Computed values

| compound | space group | system | theory | remark | result | observed |
|---|---|---|---|---|---|---|
| wadsleyite (Mg2SiO4) | Imma | temperature: 300 | HSE06 | - | lattice thermal conductivity in its best direction at 300 K by the Boltzmann equation in HSE06 22.09 W/(m K); mean lattice thermal conductivity with one isotope of each element at 300 K by the Boltzmann equation in HSE06 18.46 W/(m K); share of the heat-carrying phonons' scattering that is by four-phonon collisions at 300 K by the Boltzmann equation in HSE06 3.7 %; free path beyond which half of the heat is carried at 300 K by the Boltzmann equation in HSE06 64.0 nm; lattice thermal conductivity along a at 300 K by the Boltzmann equation in HSE06 22.09 W/(m K); lattice thermal conductivity along b at 300 K by the Boltzmann equation in HSE06 16.62 W/(m K) | Mg2SiO4 (forsterite, Pnma): thermal conductivity = 5.06 W/(m K) |
| HgCd2S3 | Cc, #9 | - | HSE06 | - | lattice thermal conductivity in its best direction at 300 K by the Boltzmann equation in HSE06 2.38 W/(m K) | - |
| Hg2ZnSe3 | Imm2, #44 | temperature: 300 | HSE06 | k-mesh untested | lattice thermal conductivity in its best direction at 300 K by the Boltzmann equation in HSE06 1.66 W/(m K); mean lattice thermal conductivity with one isotope of each element at 300 K by the Boltzmann equation in HSE06 1.31 W/(m K); lattice thermal conductivity along a at 300 K by the Boltzmann equation in HSE06 1.66 W/(m K); lattice thermal conductivity along b at 300 K by the Boltzmann equation in HSE06 1.07 W/(m K); lattice thermal conductivity along c at 300 K by the Boltzmann equation in HSE06 1.19 W/(m K) | - |
| BaSe3 | P-42_1m, #113 | temperature: 300 | HSE06 | - | lattice thermal conductivity in its best direction at 300 K by the Boltzmann equation in HSE06 0.91 W/(m K); mean lattice thermal conductivity with one isotope of each element at 300 K by the Boltzmann equation in HSE06 0.88 W/(m K); share of the heat-carrying phonons' scattering that is by four-phonon collisions at 300 K by the Boltzmann equation in HSE06 8.5 %; free path beyond which half of the heat is carried at 300 K by the Boltzmann equation in HSE06 11.5 nm; lattice thermal conductivity along a at 300 K by the Boltzmann equation in HSE06 0.91 W/(m K); lattice thermal conductivity along b at 300 K by the Boltzmann equation in HSE06 0.91 W/(m K) | thermal conductivity = 1.07 W/(m K) (polycrystal, 295 K, total thermal conductivity of a semiconductor) |
| RbAgHfTe3 | P2_1/m, #11 | - | HSE06 | - | lattice thermal conductivity in its best direction at 300 K by the Boltzmann equation in HSE06 1.32 W/(m K); rise in the lattice thermal conductivity in HSE06 at 300 K with one isotope of each element 0.24 % | - |
| Ho3CoO6 | R-3, #148 | temperature: 300 | HSE06 | - | lattice thermal conductivity in its best direction at 300 K by the Boltzmann equation in HSE06 12.16 W/(m K); mean lattice thermal conductivity with one isotope of each element at 300 K by the Boltzmann equation in HSE06 11.10 W/(m K); share of the heat-carrying phonons' scattering that is by four-phonon collisions at 300 K by the Boltzmann equation in HSE06 2.2 %; free path beyond which half of the heat is carried at 300 K by the Boltzmann equation in HSE06 151.2 nm; lattice thermal conductivity along a at 300 K by the Boltzmann equation in HSE06 12.16 W/(m K); lattice thermal conductivity along b at 300 K by the Boltzmann equation in HSE06 12.16 W/(m K) | - |
| ilmenite-type MgTiO3 | - | temperature: 300 | HSE06 | - | lattice thermal conductivity in its best direction at 300 K by the Boltzmann equation in HSE06 11.46 W/(m K); mean lattice thermal conductivity with one isotope of each element at 300 K by the Boltzmann equation in HSE06 11.26 W/(m K); share of the heat-carrying phonons' scattering that is by four-phonon collisions at 300 K by the Boltzmann equation in HSE06 4.5 %; free path beyond which half of the heat is carried at 300 K by the Boltzmann equation in HSE06 43.5 nm; lattice thermal conductivity along a at 300 K by the Boltzmann equation in HSE06 11.46 W/(m K); lattice thermal conductivity along b at 300 K by the Boltzmann equation in HSE06 11.46 W/(m K) | thermal conductivity = 7.53 W/(m K) (commercial dielectric ceramic grade) |
| CdGeO3 ilmenite | R-3, #148 | - | HSE06 | - | lattice thermal conductivity in its best direction at 300 K by the Boltzmann equation in HSE06 9.12 W/(m K) | - |
| Sc2TiO5 | Cmc2_1, #36 | - | HSE06 | - | lattice thermal conductivity in its best direction at 300 K by the Boltzmann equation in HSE06 9.91 W/(m K) | - |
| CuTaO3 | C2/m | - | HSE06 | - | lattice thermal conductivity in its best direction at 300 K by the Boltzmann equation in HSE06 6.95 W/(m K); rise in the lattice thermal conductivity in HSE06 at 300 K with one isotope of each element 0.23 % | - |
| IrSb2 | P2_1/c, #14 | - | HSE06 | - | lattice thermal conductivity in its best direction at 300 K by the Boltzmann equation in HSE06 23.71 W/(m K) | - |
| LiGdCl4 | I41/a | temperature: 300 | HSE06 | without scattering by spins | lattice thermal conductivity in its best direction at 300 K by the Boltzmann equation in HSE06 1.53 W/(m K); mean lattice thermal conductivity with one isotope of each element at 300 K by the Boltzmann equation in HSE06 1.44 W/(m K); lattice thermal conductivity along a at 300 K by the Boltzmann equation in HSE06 1.38 W/(m K); lattice thermal conductivity along b at 300 K by the Boltzmann equation in HSE06 1.38 W/(m K); lattice thermal conductivity along c at 300 K by the Boltzmann equation in HSE06 1.53 W/(m K) | - |